ordered Mg₀.₆Hg₀.₄Se (I4̄m2) | a photodiode's simulation (drift-diffusion, with HSE06's gap and carriers and r²SCAN+rVV10's spectrum) (remark: for evenly absorbed light, since the calculation absorbs none) | bandwidth (BW) as a photodiode 3.64 GHz | saturation photocurrent density 991.9 A/cm²
ordered ZnTe₀.₂₅S₀.₇₅ (P4̄3m) | hybrid DFT (HSE06) | formation energy -0.83 eV atom⁻¹
AuBe5-type HfNi₅ | r²SCAN+rVV10 | bulk modulus B_0 212 GPa
BOs₆Ta₂ (Fm3̄m) | DFT (r2SCAN) | formation energy -0.28 eV atom⁻¹
CrF₆Zn (R3̄) | r²SCAN+U | magnetic moment per atom 0.25 μB per atom
CdCu₂GeS₂Te₂ (C2), temperature: 600, bands: hse06, carriers: holes, doping: 19 | strained cells' stresses (r²SCAN+rVV10) | longitudinal modulus used as AMSET input 99 GPa
TaZn₂ (P6₃/mmc) | DFT (r2SCAN) | magnetic moment per atom 0.00 μB per atom
HfN₃Zr₅ (Cmmm) | r²SCAN+rVV10, for the best-conducting or the mean polarisation (remark: above a zero of ε1 at 1.75 eV that is too damped to count) | energy of the first plasmon for the polarisation of highest conductivity or averaged over polarisations 14.91 eV
zabuyelite (dilithium carbonate), temperature: 300 | hybrid DFT (HSE06) | largest principal value of the lattice thermal conductivity tensor at 300 K (HSE06, phonon BTE) 8.93 W m-1 K-1 | average isotopically pure lattice thermal conductivity at 300 K (BTE, HSE06) 7.02 W m-1 K-1 | Γ_4ph/Γ_total of heat-carrying modes (300 K, BTE, HSE06) 31.7 % | mean free path above which phonons carry half of the heat at 300 K (Boltzmann transport, HSE06) 35.6 nm | a-axis lattice thermal conductivity at 300 K (BTE, HSE06) 8.36 W m-1 K-1 | lattice contribution to the thermal conductivity along b at 300 K (Boltzmann transport, HSE06 hybrid functional) 7.60 W m-1 K-1; vs expt.: thermal conductivity 1.463 W/(m K) (solid)
GeInPt (P4/nmm) | r²SCAN, with independent particles | imaginary refractive index k of the film at 365 nm 2.44 | n (film, λ = 365 nm) 2.05
monoclinic silver orthovanadate, (312̄) slab | DFT (r2SCAN) | surface energy 0.49 J/m2
AgMgGaSe3 (Cc) | r²SCAN+rVV10 | formation energy -0.80 eV atom⁻¹
Li₂Pd₂Si (Fddd) | r²SCAN+rVV10 | bulk modulus B_0 112 GPa
Pd₃Sc₂Y (P4/mmm) | DFT (r2SCAN) | phonon-limited resistivity at 300 K along the most conductive direction (r2SCAN, with any spin-orbit correction) 12.35 micro-ohm cm
TaNb2Mo2 (Cmcm) | Eliashberg theory (on r²SCAN's linear response, with PBEsol's spin-orbit correction) | Sommerfeld coefficient γ (r2SCAN, SOC-corrected where applicable) 13.70 mJ/(mol K²) | anisotropic Eliashberg T_c (r2SCAN, with any spin-orbit correction) 1.7 K | dimensionless e-ph coupling constant 0.52 | T_c (isotropic Migdal–Eliashberg) 1.3 K | defect-free London length λ_L calculated with r2SCAN, including the spin-orbit correction if any 36 nm | clean-limit coherence length (r2SCAN, with any SOC correction) 428 nm
Bi₄Hf₅ (I4/m) | DFT (r2SCAN) | V/N 26.3 Å³/atom
As₄BeHgSi₂ (I4̄), temperature: 300 | Boltzmann equation in PET-MAD, on a structure that the potential relaxed and DFT didn't | coherence (tunnelling) conductivity normalised to total κ_L at 300 K (BTE, MLIP force constants) 0.44 % | proportion of heat-carrying phonon scattering due to 4-phonon interactions at 300 K (Peierls-Boltzmann equation, machine-learning force field) 11.3 % | thermal-conductivity-weighted median phonon mean free path at 300 K from the BTE with a machine-learning interatomic potential 209.9 nm | phonon thermal conductivity along a at 300 K from the BTE with MLIP force constants 12.05 W m-1 K-1 | lattice thermal conductivity along the b axis at 300 K from the Boltzmann transport equation with a machine-learning potential 12.05 W m-1 K-1 | κ_ph ∥ c (300 K, BTE, ML potential) 10.14 W m-1 K-1
Sc3AlO6 (R-3) | hybrid DFT (HSE06) | V/N 10.9 Å³/atom
ReTi₃ (Immm) | DFT (r2SCAN) | mass density 8.45 g cm⁻³ | formation energy with respect to competing phases -20 meV/atom | E_coh 5.67 eV atom⁻¹ | density of states at the Fermi level 0.95 per eV per atom
ClCuO₂Sr₂ (R3̄m) | DFT (r2SCAN) | V/N 21.3 Å³/atom; vs expt.: ClCuO2Sr2 (P3121): volume 21.34 Å³/atom (diffraction)
PuNi3-type Ir₃Y, (011̄8) slab | DFT (r2SCAN) | work function Φ 4.46 eV
BGa₃Ta₅ (P6₃/mcm) | r²SCAN, from the optical spectrum | free-carrier plasma energy 2.86 eV
AgCuSiTe₄Zn (I4̄) | hybrid DFT (HSE06) | magnetic moment per atom 0.00 μB per atom
orthorhombic dysprosium orthoaluminate | DFT (r2SCAN) | κ_L along the highest-κ direction at 300 K (r2SCAN, BTE) 12.34 W m-1 K-1